In2MoO6 (P42/mnm) | DFT (PBE) | lattice constant a: 4.875 Å | lattice constant c: 9.630 Å | density: 6.117 g/cm³ | mean distance to the nearest neighbour: 1.984 Å | shortest distance between two atoms: 1.928 Å
CdHg3Se2Te2 (Cmm2) | DFT (PBE) | lattice constant a: 9.129 Å | lattice constant b: 9.130 Å | lattice constant c: 6.448 Å | density: 6.966 g/cm³ | mean distance to the nearest neighbour: 2.756 Å | mean distance from Se to its 4 nearest neighbours: 2.740 Å
vulcanite (cupric telluride) (Pmmn) | PBE+D3(BJ) | lattice constant a: 3.121 Å | lattice constant b: 3.980 Å | lattice constant c: 6.823 Å | density: 7.489 g/cm³ | mean distance to the nearest neighbour: 2.598 Å | mean spacing of the layers: 6.823 Å [experiment: a = 3.1, b = 4.02, c = 6.86 Å (diffraction, on the paper's own axes), density = 7.09 g/cm³ (orthorhombic, 298 K)]
Sb4Te5Se (P1) | DFT (PBEsol) | lattice constant a: 4.227 Å | lattice constant b: 7.335 Å | lattice constant c: 10.20 Å